Simulation summary

Compound; Space group; System; Theory; Calculated bandgap energy [eV]; measured
orthorhombic Au2ScInS4; P222_1, no. 17; -; HSE06; 2.3; -
orthorhombic ScBiO4; Cmmm, no. 65; +1% biaxial strain in the (010) plane, other dimensions held; GW (G₀W₀@HSE06); 2.2; -
orthorhombic Fe2Pt2Ni3; Cmmm, no. 65; -0.5% uniaxial strain along [100]; PBEsol; 0.0; -
tetragonal MgAu4P2; P4_2/mnm, no. 136; -; rSCAN; 0.0; -
orthorhombic FeS2; -; -; PBEsol; 0.9; -
hexagonal CuCrS2; P6_3/mmc, no. 194; -; PBEsol+SOC; 0.4; CuCrS2 (R3m): band gap = 0.83 eV (nanostructure, UV-vis-NIR absorption)
trigonal Ga5Al3TeSe7; P3m1, no. 156; -1.5% biaxial strain in the (0001) plane; HSE06+D3; 1.0; -
trigonal Gd2CN2O2; P-3m1, no. 164; +1.6% biaxial strain in the (0001) plane; DSH; 5.7; -
Mn2GeSe4; I-42m; -2.4% uniaxial strain along [001]; PBEsol+DMFT; 1.2; -
orthorhombic Mn3Fe2Co3; Pmm2, no. 25; -; HISS; 0.0; -
Zn2HgTe3; P1; +1.2% uniaxial strain along [001]; r2SCANh; 0.9; -
monoclinic GaAl4B3P8; Cm, no. 8; -; r2SCAN+D4; 1.1; -